Relaxed structures from a DFT study of interstitial Cr in GeSe (Pnma)

They can include metastable forms and reference structures, such as a clean host or a free molecule. Learned potentials proposed many of the starting structures, and made any amorphous part.

A periodic cell (CrGe48Se48, atomic moments summing to 3.3 μB), relaxed in r2SCAN+rVV10:
97
Lattice="-10.9665 0 9.0978 10.9665 0 9.0978 0 11.3908 9.0978" pbc="T T T"
Se -1.613 0.952 2.313
Ge -1.378 2.885 3.985
Se 3.891 0.941 4.54
Ge 1.369 0.941 5.076
Ge 1.355 4.754 5.098
Ge -4.099 1.025 6.276
Se -1.596 1.039 6.789
Se 1.616 2.84 6.793
Se -1.754 4.789 6.846
Se 1.609 6.662 6.801
Ge 4.131 2.852 7.358
Ge -1.359 2.894 8.535
Ge -1.409 6.633 8.566
Se 3.872 0.95 9.067
Se -7.078 0.955 9.098
Se 7.116 2.823 9.088
Se 3.859 4.752 9.058
Se -3.863 2.864 9.201
Se -3.885 6.637 9.203
Ge 1.343 4.725 9.599
Ge 1.343 8.598 9.598
Ge -9.591 0.956 9.665
Ge 1.354 0.97 9.671
Ge -4.098 0.923 10.836
Ge 6.857 0.976 10.8
Ge -4.089 4.736 10.927
Ge 6.903 4.788 10.918
Ge -4.111 8.552 10.88
Se 1.534 6.663 11.285
Se -1.597 0.962 11.45
Se -9.319 2.836 11.385
Se 1.658 2.878 11.354
Se -1.59 4.765 11.449
Se -1.611 8.561 11.434
Se 1.657 10.44 11.353
Ge 4.01 6.654 11.74
Ge 4.203 2.828 11.903
Ge 4.197 10.468 11.897
Ge -6.8 2.852 11.953
Ge -6.822 6.662 11.959
Se 7.174 6.719 12.993
Ge -1.353 2.856 13.146
Ge -1.379 10.464 13.137
Ge -1.367 6.672 13.154
Se 3.88 0.98 13.635
Se 7.071 2.905 13.627
Se 3.819 4.821 13.561
Se 3.844 8.474 13.575
Se -3.856 2.86 13.709
Se -7.096 4.756 13.653
Se -3.867 6.664 13.714
Se -7.087 8.565 13.651
Se -3.871 10.468 13.709
Ge 1.355 0.986 14.181
Ge 1.291 4.759 14.243
Ge 1.326 8.54 14.23
Cr 5.468 6.611 14.65
Ge -4.09 0.957 15.405
Ge -4.11 4.754 15.423
Ge -4.111 8.578 15.424
Ge 6.822 8.694 15.515
Ge 6.713 4.528 15.594
Se -1.584 0.924 15.915
Se 1.628 2.87 15.896
Se 9.294 8.502 15.933
Se 1.651 10.437 15.892
Se -1.61 4.765 15.984
Se 1.545 6.652 15.967
Se -1.607 8.575 15.971
Ge 4.185 2.859 16.47
Ge -6.842 6.658 16.453
Ge 4.16 10.442 16.468
Ge -6.837 10.465 16.466
Ge 3.944 6.647 16.66
Ge 9.607 10.422 17.628
Ge -1.384 10.529 17.635
Ge -1.37 2.822 17.657
Ge -1.416 6.674 17.708
Se -3.843 10.53 18.145
Se 3.864 4.741 18.221
Se -7.114 8.561 18.156
Se 3.848 8.563 18.218
Se 7.093 10.416 18.213
Se -3.903 6.673 18.259
Ge 1.315 4.73 18.797
Ge 1.3 8.579 18.797
Ge -4.079 8.557 20.011
Se -1.521 4.719 20.376
Se -1.523 8.639 20.382
Se 1.619 6.656 20.475
Se 1.65 10.47 20.482
Ge 4.166 10.46 21.042
Ge -1.278 6.677 22.061
Ge -1.334 10.442 22.21
Se -3.861 10.438 22.791
Ge 1.364 8.57 23.289
Se 1.609 10.478 24.991

A periodic cell (CrGe48Se48, charge +1, atomic moments summing to 3.9 μB), relaxed in r2SCAN+rVV10:
97
Lattice="-10.9665 0 9.0978 10.9665 0 9.0978 0 11.3908 9.0978" pbc="T T T"
Se -1.659 0.925 2.275
Ge -1.434 2.743 3.994
Se 3.836 0.964 4.54
Ge 1.337 0.975 5.116
Ge 1.591 4.749 5.356
Ge -4.143 0.975 6.26
Se -1.634 0.989 6.831
Se 1.658 2.833 6.894
Se -1.626 4.753 6.873
Se 1.658 6.661 6.901
Ge 4.192 2.817 7.47
Ge -1.386 2.859 8.57
Ge -1.394 6.651 8.571
Se 3.831 0.917 9.135
Se -7.165 0.961 9.084
Se 7.001 2.799 9.056
Se -3.877 2.856 9.141
Se 3.851 4.745 9.136
Se -3.882 6.649 9.144
Ge -9.678 0.93 9.645
Ge 1.313 0.943 9.694
Ge 1.319 4.742 9.705
Ge 1.313 8.548 9.694
Ge 6.589 4.748 10.706
Ge 6.784 0.923 10.798
Ge -4.138 0.969 10.845
Ge -4.123 4.75 10.847
Ge -4.143 8.541 10.844
Se -9.304 2.916 11.304
Se -1.643 0.973 11.426
Se 1.594 2.842 11.393
Se -1.634 4.757 11.429
Se 1.591 6.647 11.391
Se -1.645 8.539 11.424
Se 1.589 10.463 11.378
Ge 4.097 2.84 11.945
Ge 4.092 6.649 11.938
Ge 4.104 10.457 11.921
Ge -6.781 2.86 11.982
Ge -6.77 6.64 11.988
Ge -1.371 2.86 13.135
Ge -1.371 6.654 13.135
Ge -1.397 10.435 13.116
Se 3.837 0.932 13.635
Se 7.083 2.886 13.643
Se 3.831 4.746 13.64
Se 7.105 6.612 13.636
Se -7.134 8.53 13.647
Se 3.84 8.559 13.625
Se -3.868 2.864 13.715
Se -6.997 4.748 13.717
Se -3.868 6.65 13.716
Se -3.893 10.464 13.666
Ge 1.329 0.935 14.194
Ge 1.323 4.747 14.206
Ge 1.333 8.557 14.202
Ge 6.809 8.532 15.338
Ge -4.136 0.937 15.391
Ge -4.105 4.756 15.434
Ge 6.848 4.753 15.382
Ge -4.129 8.576 15.395
Se -1.652 0.936 15.94
Se 1.604 2.834 15.895
Se 1.607 6.657 15.9
Se 9.321 8.517 15.925
Se 1.606 10.464 15.901
Se -1.616 4.756 16.009
Se -1.644 8.568 15.951
Ge 4.11 2.811 16.427
Ge 4.117 6.672 16.423
Ge -6.861 10.441 16.506
Ge 4.12 10.44 16.5
Ge -6.773 6.673 16.571
Ge 9.591 10.438 17.617
Ge -1.363 10.463 17.624
Ge -1.424 2.863 17.722
Ge -1.426 6.645 17.723
Se 3.915 4.743 18.104
Se -3.961 6.704 18.169
Se 3.812 8.532 18.176
Se -7.136 8.571 18.237
Se 7.086 10.41 18.215
Se -3.868 10.483 18.227
Ge 1.446 4.749 18.583
Ge 1.305 8.566 18.732
Ge -4.166 8.581 19.915
Se -1.822 4.713 20.119
Se 1.675 6.59 20.39
Se -1.644 8.57 20.487
Se 1.596 10.42 20.471
Ge 4.105 10.426 21.029
Cr 0.126 4.766 21.533
Ge -1.403 6.794 22.246
Ge -1.401 10.469 22.218
Se -3.899 10.437 22.753
Ge 1.331 8.515 23.318
Se 1.597 10.421 25

A periodic cell (CrGe48Se48, charge -1, atomic moments summing to 2.7 μB), relaxed in r2SCAN+rVV10:
97
Lattice="-10.9665 0 9.0978 10.9665 0 9.0978 0 11.3908 9.0978" pbc="T T T"
Se -1.609 0.948 2.333
Ge -1.357 2.84 4.054
Se 3.898 0.891 4.43
Ge 1.427 4.713 5.107
Ge 1.398 0.932 5.186
Ge 5.856 1.112 6.064
Ge -4.079 0.956 6.356
Se 1.826 2.819 6.789
Se -1.553 4.808 6.78
Se 1.673 6.601 6.844
Se -1.573 0.97 6.906
Ge 4.387 2.869 7.425
Ge -1.33 6.752 8.445
Ge -1.322 2.93 8.561
Se -7.087 0.945 9.098
Se 3.945 0.986 9.149
Se 7.135 2.818 9.084
Se -3.812 2.912 9.08
Se -3.836 6.678 9.077
Se 3.865 4.879 9.395
Ge -9.596 0.957 9.677
Ge 1.415 1.003 9.676
Ge 1.365 8.552 9.675
Ge 1.36 4.799 9.767
Ge 6.859 0.945 10.782
Ge 6.844 4.718 10.79
Ge -4.122 4.771 10.785
Ge -4.1 8.55 10.774
Ge -4.034 0.975 10.895
Se -1.505 1.048 11.251
Se 1.694 10.45 11.349
Se 1.635 2.859 11.435
Se -1.606 8.548 11.431
Se -9.367 2.784 11.465
Se -1.628 4.763 11.46
Se 1.589 6.724 11.466
Ge -6.814 2.999 11.728
Ge 4.14 6.539 11.734
Ge 4.146 2.837 11.949
Ge -6.82 6.705 11.938
Ge -1.405 2.798 13.137
Ge -1.35 10.444 13.131
Ge -1.359 6.658 13.151
Se 3.893 8.618 13.523
Se -7.053 4.768 13.579
Se 3.918 4.769 13.59
Se 3.875 0.964 13.691
Se 7.112 2.823 13.716
Se -3.949 2.865 13.673
Se 7.022 6.64 13.68
Se -3.857 6.682 13.718
Se -7.09 8.563 13.685
Se -3.84 10.443 13.751
Ge 1.432 4.803 14.204
Ge 1.352 0.994 14.266
Ge 1.388 8.574 14.28
Ge 5.863 8.389 15.173
Ge 6.895 4.749 15.394
Ge -4.084 4.753 15.393
Ge -4.079 8.539 15.457
Cr 7.372 10.448 15.567
Se -1.625 0.847 15.874
Se 1.675 2.917 15.944
Se -1.56 4.693 15.877
Se 1.816 6.688 15.889
Se 9.335 8.663 15.871
Se -1.572 8.53 16.003
Se 1.583 10.448 16.029
Ge 4.377 6.658 16.528
Ge -6.796 10.453 16.489
Ge 4.177 2.919 16.622
Ge -6.795 6.597 16.628
Ge 4.045 10.448 16.594
Ge -1.325 2.754 17.542
Ge 9.954 10.446 17.538
Ge -1.33 6.566 17.659
Ge -1.369 10.443 17.723
Se -3.822 6.58 18.182
Se -7.086 8.574 18.206
Se 7.305 10.445 18.191
Se 3.943 8.539 18.251
Se -3.858 10.444 18.267
Se 3.883 4.617 18.503
Ge 1.405 8.518 18.78
Ge 1.38 4.701 18.855
Ge -4.033 8.517 19.993
Se -1.501 8.451 20.351
Se 1.685 10.456 20.448
Se 1.638 6.651 20.52
Se -1.626 4.731 20.553
Ge -6.725 10.457 20.876
Ge 4.182 10.46 21.1
Ge -1.301 10.444 21.993
Ge -1.398 6.692 22.233
Se -3.769 10.44 22.22
Ge 1.356 8.519 23.351
Se 1.663 10.448 25.035

A periodic cell (CrGe24Se24, charge -1, atomic moments summing to 2.7 μB), relaxed in r2SCAN+rVV10:
49
Lattice="0 -3.7969 -9.0978 0 -11.3908 0 -10.9665 0 -4.5489" pbc="T T T"
Se -9.359 -12.258 -11.556
Se -9.408 -8.491 -11.555
Se -9.393 -4.726 -11.563
Ge -6.92 -8.498 -10.844
Ge -6.931 -4.612 -10.802
Ge -6.956 -12.345 -10.707
Ge -1.436 -12.416 -9.509
Ge -1.484 -4.759 -9.468
Ge -1.526 -8.655 -9.346
Se -7.272 -6.578 -9.198
Se -7.268 -10.371 -9.119
Se -4.06 -8.58 -9.085
Se -7.57 -2.841 -9.1
Se -3.954 -12.391 -9.008
Se -4.001 -4.74 -8.999
Ge -10.092 -3.009 -8.879
Ge -9.664 -10.447 -8.365
Ge -9.673 -6.563 -8.377
Ge -4.282 -6.701 -7.375
Ge -4.24 -10.472 -7.335
Ge -4.169 -2.85 -7.278
Se -1.77 -10.405 -6.929
Se -9.231 -8.492 -6.779
Se -1.769 -6.667 -6.843
Se -1.652 -2.926 -6.831
Se -9.073 -12.104 -6.569
Se -9.022 -4.925 -6.557
Cr -10.296 -2.839 -6.44
Ge -6.688 -8.475 -6.135
Ge -6.507 -12.217 -6.032
Ge -6.477 -4.756 -6.04
Ge -0.355 -12.466 -5.44
Ge -1.36 -8.611 -5.227
Ge -1.299 -4.759 -5.158
Se -3.659 -12.388 -4.477
Se -3.766 -8.612 -4.451
Se -7.027 -10.315 -4.394
Se -7.006 -6.661 -4.382
Se -3.785 -4.797 -4.441
Se -6.942 -2.816 -4.425
Ge -9.576 -10.499 -4.286
Ge -9.566 -6.485 -4.304
Ge -9.432 -2.809 -4.043
Ge -4.313 -2.814 -2.905
Ge -4.123 -10.588 -2.816
Ge -4.081 -6.714 -2.759
Se -1.665 -10.495 -2.112
Se -1.642 -6.693 -2.068
Se -1.818 -2.904 -2

A periodic cell (CrGe24Se24, atomic moments summing to 3.3 μB), relaxed in r2SCAN+rVV10 with forces of up to 0.12 eV/Å left:
49
Lattice="0 -3.7969 -9.0978 0 -11.3908 0 -10.9665 0 -4.5489" pbc="T T T"
Se -9.324 -12.369 -11.489
Se -9.397 -8.577 -11.464
Se -9.188 -4.827 -11.38
Ge -6.699 -4.502 -11.135
Ge -6.867 -12.338 -10.805
Ge -7.004 -8.555 -10.74
Cr -5.442 -6.506 -10.113
Ge -1.354 -12.401 -9.542
Se -7.112 -2.874 -9.184
Se -3.869 -12.389 -9.059
Se -7.211 -10.482 -9.097
Se -3.833 -8.498 -9.057
Se -3.765 -4.821 -8.964
Se -7.441 -6.858 -8.786
Ge -9.59 -2.882 -8.624
Ge -9.696 -10.492 -8.531
Ge -10 -6.679 -8.375
Ge -4.26 -10.49 -7.4
Ge -4.223 -2.87 -7.351
Ge -4.094 -6.714 -7.235
Se -9.314 -12.393 -6.919
Se -1.734 -10.438 -6.802
Se -9.496 -8.65 -6.764
Se -9.422 -4.699 -6.844
Se -1.675 -2.883 -6.815
Se -1.611 -6.69 -6.746
Ge -6.972 -8.442 -6.557
Ge -6.837 -12.279 -6.285
Ge -6.921 -4.727 -6.34
Ge -1.253 -12.343 -5.19
Ge -1.334 -8.595 -5.06
Ge -1.234 -4.753 -5.128
Se -7.163 -6.646 -4.698
Se -3.764 -12.373 -4.568
Se -7.143 -10.434 -4.615
Se -7.147 -2.844 -4.635
Se -3.814 -8.561 -4.514
Se -3.728 -4.812 -4.527
Ge -9.61 -6.689 -4.081
Ge -9.582 -10.548 -4.031
Ge -9.595 -2.839 -4.015
Ge -3.934 -2.884 -3
Ge -4.237 -10.511 -2.843
Ge -4.158 -6.701 -2.827
Se -1.567 -2.864 -2.265
Se -1.712 -10.477 -2.158
Se -1.663 -6.694 -2.16
Ge -1.314 -4.739 -0.546
Ge -1.261 -0.96 -0.542

A periodic cell (CrGe48Se48, atomic moments summing to 3.3 μB), relaxed in r2SCAN+rVV10 with forces of up to 0.12 eV/Å left:
97
Lattice="-10.9665 0 9.0978 10.9665 0 9.0978 0 11.3908 9.0978" pbc="T T T"
Se -1.668 0.975 2.297
Ge -1.349 2.814 4.064
Se 3.87 0.979 4.55
Ge 1.368 0.976 5.119
Ge 1.418 4.777 5.12
Ge -4.145 0.941 6.288
Se 1.598 2.882 6.835
Se 1.789 6.608 6.849
Se -1.626 0.933 6.861
Se -1.63 4.753 6.859
Ge 4.044 2.811 7.481
Ge -1.363 2.842 8.553
Ge -1.371 6.645 8.572
Se -7.092 0.93 9.059
Se 3.822 0.889 9.121
Se -3.876 2.847 9.114
Se -3.879 6.645 9.116
Se 7.109 2.954 9.176
Ge -9.584 0.936 9.624
Se 3.693 4.493 9.594
Ge 1.294 0.926 9.682
Ge 1.395 8.517 9.655
Ge 1.17 4.696 9.812
Ge -4.165 0.961 10.822
Ge -4.159 4.742 10.808
Ge -4.159 8.555 10.817
Ge 6.76 0.945 10.864
Ge 6.94 4.774 11.02
Se -9.35 2.836 11.333
Se 1.616 10.441 11.342
Se -1.654 0.946 11.396
Se -1.632 4.751 11.396
Se 1.534 6.655 11.447
Se -1.641 8.572 11.361
Se 1.506 2.739 11.498
Ge -6.887 6.644 11.838
Ge -6.848 2.845 11.9
Ge 4.074 2.816 11.872
Ge 4.058 6.623 11.873
Ge 4.116 10.441 11.943
Ge -1.304 2.837 13.078
Ge -1.309 6.688 13.055
Ge -1.388 10.458 13.086
Se -7.121 8.526 13.54
Se 3.887 4.721 13.599
Se -7.076 4.755 13.581
Se -3.849 6.682 13.625
Se 3.849 8.544 13.623
Se -3.898 10.456 13.649
Se 3.839 0.845 13.695
Se -3.845 2.849 13.659
Se 7.103 2.848 13.7
Se 7.104 6.656 13.703
Ge 1.384 0.856 14.228
Ge 1.402 4.708 14.155
Ge 1.349 8.554 14.194
Ge -3.929 4.779 15.198
Ge -4.151 0.974 15.425
Ge 6.821 4.748 15.401
Ge -4.193 8.552 15.381
Ge 6.833 8.554 15.411
Se 1.612 2.813 15.884
Se -1.529 4.769 15.896
Se 1.621 6.625 15.87
Se 1.594 10.449 15.914
Se -1.645 0.975 15.982
Se -1.618 8.546 15.968
Se 9.348 8.558 15.977
Ge -6.662 6.936 16.264
Ge 4.115 2.809 16.437
Ge 4.12 6.634 16.449
Ge -6.851 10.344 16.509
Ge 4.091 10.431 16.47
Cr -5.406 4.893 17.228
Ge -1.338 2.884 17.64
Ge -1.247 6.665 17.616
Ge -1.345 10.435 17.673
Ge 9.596 10.46 17.689
Se 3.86 4.723 18.142
Se 3.846 8.524 18.159
Se -3.864 10.438 18.238
Se 7.074 10.468 18.227
Se -3.776 6.631 18.334
Se -7.053 8.496 18.274
Ge 1.361 4.716 18.704
Ge 1.34 8.522 18.718
Ge -4.166 8.606 19.986
Se 1.582 6.615 20.41
Se 1.565 10.41 20.434
Se -1.64 8.55 20.534
Se -1.548 4.748 20.581
Ge 4.072 10.445 20.992
Ge -1.354 10.456 22.222
Ge -1.343 6.679 22.271
Se -3.873 10.468 22.821
Ge 1.354 8.48 23.349
Se 1.609 10.345 25.077

A periodic cell (CrGe24Se24, atomic moments summing to 3.4 μB), relaxed in r2SCAN+rVV10:
49
Lattice="0 -3.7969 -9.0978 0 -11.3908 0 -10.9665 0 -4.5489" pbc="T T T"
Ge -9.472 -10.419 -12.983
Se -9.302 -4.751 -11.521
Se -9.236 -12.334 -11.448
Se -9.227 -8.51 -11.435
Ge -6.805 -4.684 -10.905
Ge -6.732 -12.338 -10.758
Ge -6.706 -8.532 -10.798
Ge -1.381 -12.408 -9.591
Ge -1.399 -8.572 -9.606
Se -7.077 -6.587 -9.219
Se -7.176 -10.44 -9.143
Se -7.212 -2.853 -9.148
Se -3.857 -12.43 -9.017
Se -3.879 -8.626 -9.025
Se -3.739 -4.814 -9.048
Ge -9.704 -10.485 -8.662
Ge -9.605 -6.642 -8.741
Ge -9.727 -2.859 -8.589
Ge -4.133 -6.702 -7.371
Ge -4.139 -10.534 -7.333
Ge -4.06 -2.956 -7.329
Se -9.192 -8.533 -7.029
Se -9.371 -12.333 -6.933
Se -9.198 -4.761 -6.936
Se -1.646 -10.479 -6.746
Se -1.657 -6.727 -6.718
Se -1.584 -2.908 -6.737
Ge -6.849 -12.296 -6.366
Ge -6.654 -8.535 -6.3
Ge -6.64 -4.667 -6.332
Cr -10.677 -6.673 -6.057
Ge -1.323 -12.371 -5.069
Ge -1.407 -8.566 -4.986
Ge -1.396 -4.851 -5.004
Se -7.192 -10.427 -4.67
Se -3.939 -8.675 -4.607
Se -7.013 -6.615 -4.644
Se -3.916 -4.771 -4.599
Se -7.109 -2.792 -4.644
Se -3.804 -12.414 -4.518
Ge -9.67 -10.424 -4.065
Ge -9.594 -2.88 -4.106
Ge -4.663 -6.74 -3.085
Ge -4.175 -2.922 -2.859
Ge -4.163 -10.529 -2.834
Se -1.664 -10.476 -2.256
Se -2.041 -6.721 -2.276
Se -1.672 -2.937 -2.248
Ge -1.284 -1.005 -0.615

A periodic cell (CrGe24Se24, charge +1, atomic moments summing to 3.9 μB), relaxed in r2SCAN+rVV10 with forces of up to 0.13 eV/Å left:
49
Lattice="0 -3.7969 -9.0978 0 -11.3908 0 -10.9665 0 -4.5489" pbc="T T T"
Se -9.304 -12.342 -11.499
Se -9.425 -8.555 -11.526
Se -9.346 -4.743 -11.507
Ge -6.857 -12.303 -10.802
Ge -7.015 -8.513 -10.82
Ge -6.934 -4.688 -10.831
Cr -5.259 -6.64 -10.033
Ge -1.259 -8.551 -9.599
Ge -1.387 -12.417 -9.503
Se -3.9 -12.412 -9.067
Se -7.22 -10.408 -9.14
Se -7.598 -6.638 -9.099
Se -7.203 -2.829 -9.137
Se -3.772 -8.582 -9.029
Se -3.759 -4.826 -8.972
Ge -9.697 -10.443 -8.562
Ge -9.685 -2.845 -8.571
Ge -10.184 -6.652 -8.286
Ge -4.25 -10.538 -7.381
Ge -4.203 -2.886 -7.342
Ge -4.094 -6.726 -7.244
Se -9.309 -12.33 -6.911
Se -1.728 -10.469 -6.814
Se -9.425 -8.597 -6.801
Se -1.608 -6.715 -6.763
Se -9.408 -4.692 -6.817
Se -1.665 -2.895 -6.827
Ge -6.901 -8.473 -6.356
Ge -6.828 -12.306 -6.3
Ge -6.897 -4.737 -6.334
Ge -1.211 -12.367 -5.193
Ge -1.202 -4.781 -5.165
Ge -1.306 -8.618 -5.096
Se -3.714 -12.387 -4.57
Se -7.118 -10.414 -4.631
Se -7.15 -6.613 -4.623
Se -3.696 -4.841 -4.565
Se -7.136 -2.831 -4.632
Se -3.784 -8.615 -4.477
Ge -9.593 -10.438 -4.114
Ge -9.625 -6.673 -4.092
Ge -9.62 -2.845 -4.105
Ge -3.896 -2.917 -3.037
Ge -4.15 -10.547 -2.824
Ge -4.109 -6.709 -2.843
Se -1.689 -10.473 -2.156
Se -1.543 -2.884 -2.243
Se -1.635 -6.707 -2.13
Ge -1.263 -0.979 -0.535

A periodic cell (CrGe48Se48, charge +1, atomic moments summing to 3.9 μB), relaxed in r2SCAN+rVV10:
97
Lattice="-10.9665 0 9.0978 10.9665 0 9.0978 0 11.3908 9.0978" pbc="T T T"
Se -1.645 0.935 2.318
Ge -1.341 2.803 4.061
Se 3.873 0.964 4.524
Ge 1.372 4.745 5.043
Ge 1.362 0.948 5.076
Ge -4.137 0.927 6.29
Se 1.571 2.859 6.764
Se -1.64 4.742 6.825
Se 1.571 6.627 6.767
Se -1.628 0.926 6.858
Ge 4.03 2.829 7.398
Ge -1.354 2.844 8.519
Ge -1.36 6.643 8.52
Se -7.092 0.939 9.06
Se 3.856 0.953 9.098
Se -3.851 2.839 9.103
Se -3.856 6.644 9.1
Se 7.211 2.869 9.224
Se 3.541 4.742 9.205
Ge -9.588 0.95 9.626
Ge 1.347 0.933 9.656
Ge 1.348 8.553 9.655
Ge 0.919 4.74 9.877
Ge -4.131 0.947 10.81
Ge -4.14 4.74 10.77
Ge -4.137 8.537 10.805
Ge 6.814 0.9 10.878
Ge 6.958 4.739 11.021
Se -9.331 2.842 11.33
Se 1.633 10.457 11.338
Se -1.616 0.916 11.359
Se 1.548 2.79 11.427
Se -1.593 4.741 11.396
Se 1.548 6.694 11.425
Se -1.621 8.566 11.356
Ge -6.838 2.846 11.902
Ge 4.083 2.856 11.889
Ge -6.839 6.643 11.901
Ge 4.081 6.631 11.887
Ge 4.136 10.448 11.921
Ge -1.264 6.694 13.048
Ge -1.263 2.79 13.051
Ge -1.332 10.428 13.096
Se 3.863 0.937 13.613
Se -3.792 2.828 13.593
Se -7.088 4.745 13.6
Se 3.882 4.741 13.604
Se -3.79 6.657 13.598
Se -7.095 8.521 13.626
Se 3.862 8.55 13.608
Se 7.113 2.825 13.684
Se 7.112 6.652 13.682
Se -3.846 10.415 13.693
Ge 1.373 0.929 14.199
Ge 1.392 4.744 14.18
Ge 1.37 8.559 14.197
Ge -3.881 4.739 15.145
Ge -4.122 0.972 15.374
Ge 6.817 4.739 15.373
Ge -4.114 8.511 15.381
Ge 6.828 8.555 15.382
Se 1.653 2.842 15.884
Se -1.481 4.74 15.884
Se 1.65 6.646 15.883
Se 9.338 8.555 15.949
Se 1.633 10.459 15.902
Se -1.62 0.951 15.954
Se -1.613 8.531 15.956
Ge 4.152 6.651 16.45
Ge 4.152 2.836 16.456
Ge -6.938 6.658 16.498
Ge -6.839 10.421 16.472
Ge 4.127 10.453 16.467
Cr -5.186 4.745 17.259
Ge -1.246 2.844 17.612
Ge -1.235 6.636 17.61
Ge -1.347 10.429 17.67
Ge 9.619 10.443 17.662
Se 3.889 4.746 18.153
Se -7.107 8.531 18.202
Se 3.87 8.544 18.154
Se -3.855 10.421 18.228
Se 7.11 10.454 18.224
Se -3.747 6.613 18.328
Ge 1.394 4.742 18.728
Ge 1.374 8.537 18.726
Ge -4.146 8.581 19.98
Se 1.636 6.645 20.427
Se 1.632 10.421 20.437
Se -1.64 8.543 20.518
Se -1.535 4.737 20.584
Ge 4.134 10.428 21.024
Ge -1.332 10.444 22.198
Ge -1.341 6.67 22.258
Se -3.847 10.46 22.786
Ge 1.362 8.542 23.28
Se 1.633 10.422 25.005

A periodic cell (CrGe48Se48, charge +3, atomic moments summing to 2.6 μB), relaxed in r2SCAN+rVV10:
97
Lattice="-10.9665 0 9.0978 10.9665 0 9.0978 0 11.3908 9.0978" pbc="T T T"
Se -1.726 0.969 2.26
Ge -1.37 2.799 4.027
Se 3.876 0.989 4.535
Ge 1.418 4.755 4.993
Ge 1.379 0.94 5.066
Ge -4.134 0.934 6.293
Se 1.626 2.89 6.765
Se -1.638 4.739 6.83
Se 1.63 6.612 6.77
Se -1.622 0.933 6.873
Ge 3.917 2.913 7.592
Ge -1.4 2.846 8.534
Ge -1.398 6.633 8.531
Se -7.1 0.93 9.043
Se 3.828 0.971 9.066
Se -3.884 2.842 9.094
Se 7.119 2.956 9.147
Se -3.883 6.638 9.087
Se 3.618 4.747 9.387
Ge -9.594 0.949 9.61
Ge 1.281 0.948 9.705
Ge 1.285 8.555 9.696
Ge 0.679 4.747 10.017
Ge -4.185 4.74 10.745
Ge -4.164 0.945 10.806
Ge 6.724 0.891 10.809
Ge -4.167 8.535 10.793
Ge 6.945 4.734 11.044
Se -9.341 2.844 11.314
Se 1.643 10.471 11.338
Se -1.64 0.91 11.361
Se -1.6 4.739 11.442
Se -1.645 8.567 11.357
Se 1.518 2.783 11.477
Se 1.513 6.717 11.469
Ge -6.854 2.848 11.868
Ge 4.07 2.854 11.941
Ge 4.06 6.648 11.936
Ge -6.858 6.658 11.868
Ge 4.149 10.454 11.964
Ge -1.371 10.463 13.049
Ge -1.242 2.749 13.078
Ge -1.248 6.731 13.076
Se -3.796 2.837 13.603
Se -7.076 4.75 13.554
Se 3.882 4.751 13.632
Se -3.801 6.651 13.607
Se -7.092 8.508 13.639
Se 3.852 0.936 13.656
Se 7.093 2.823 13.679
Se 7.09 6.648 13.677
Se 3.846 8.563 13.651
Se -3.869 10.415 13.69
Ge 1.346 0.941 14.196
Ge 1.395 4.753 14.188
Ge 1.339 8.558 14.198
Ge -3.809 4.742 15.124
Ge -4.122 0.957 15.379
Ge 6.818 4.736 15.371
Ge -4.123 8.522 15.387
Ge 6.835 8.541 15.385
Se -1.628 0.938 15.946
Se 1.626 2.848 15.886
Se -1.47 4.742 15.87
Se 1.628 6.656 15.89
Se 1.606 10.469 15.897
Se -1.631 8.543 15.957
Se 9.349 8.54 15.96
Ge 4.135 6.659 16.449
Ge 4.1 10.444 16.405
Ge -6.864 10.451 16.412
Ge 4.131 2.846 16.451
Ge -7.039 6.587 16.689
Cr -5.288 4.741 17.125
Ge -1.282 2.841 17.594
Ge -1.289 6.637 17.602
Ge -1.364 10.431 17.687
Ge 9.607 10.439 17.673
Se 3.863 8.574 18.137
Se 3.878 4.752 18.161
Se -7.131 8.528 18.167
Se -3.888 10.428 18.21
Se 7.08 10.441 18.194
Se -3.847 6.523 18.255
Ge 1.385 4.75 18.713
Ge 1.373 8.557 18.718
Ge -4.237 8.584 19.925
Se 1.622 6.655 20.412
Se 1.645 10.427 20.444
Se -1.721 8.503 20.458
Se -1.554 4.736 20.552
Ge 4.152 10.433 21.07
Ge -1.374 6.669 22.229
Ge -1.371 10.399 22.151
Se -3.873 10.453 22.781
Ge 1.376 8.56 23.268
Se 1.607 10.421 24.997

A periodic cell (CrGe24Se24, charge +3, atomic moments summing to 2.6 μB), relaxed in r2SCAN+rVV10 with forces of up to 0.16 eV/Å left:
49
Lattice="0 -3.7969 -9.0978 0 -11.3908 0 -10.9665 0 -4.5489" pbc="T T T"
Ge -9.239 -10.437 -12.887
Se -9.292 -4.726 -11.562
Se -9.251 -12.34 -11.396
Se -9.193 -8.499 -11.448
Ge -6.818 -4.626 -10.873
Ge -6.731 -8.544 -10.77
Ge -6.809 -12.324 -10.634
Ge -1.311 -4.789 -9.57
Se -7.045 -6.577 -9.214
Se -7.312 -2.86 -9.077
Se -3.763 -12.422 -9.046
Se -7.269 -10.38 -9.044
Se -3.789 -8.686 -8.992
Se -3.77 -4.838 -9.049
Ge -9.51 -6.605 -8.802
Ge -9.81 -10.478 -8.548
Ge -9.871 -2.833 -8.488
Ge -4.053 -2.972 -7.355
Ge -4.041 -10.587 -7.277
Ge -4.041 -6.72 -7.349
Se -9.267 -8.381 -6.96
Se -9.403 -12.328 -6.851
Se -9.305 -4.859 -6.891
Se -1.592 -6.753 -6.777
Se -1.598 -2.909 -6.777
Se -1.587 -10.533 -6.732
Ge -6.863 -12.256 -6.395
Ge -6.709 -4.594 -6.358
Ge -6.721 -8.535 -6.331
Cr -10.729 -6.682 -5.764
Ge -1.292 -12.423 -5.081
Ge -1.33 -4.841 -5.094
Ge -1.396 -8.611 -5.043
Se -7.191 -10.389 -4.678
Se -7.105 -2.777 -4.667
Se -3.92 -8.705 -4.642
Se -6.937 -6.591 -4.649
Se -3.873 -4.791 -4.65
Se -3.766 -12.439 -4.485
Ge -9.662 -10.411 -4.093
Ge -9.564 -2.844 -4.144
Ge -4.665 -6.735 -3.151
Ge -4.221 -10.534 -2.862
Ge -4.202 -2.973 -2.89
Se -1.882 -6.714 -2.519
Se -1.68 -10.52 -2.234
Se -1.679 -2.914 -2.197
Ge -1.491 -8.56 -0.787
Ge -1.513 -4.863 -0.725
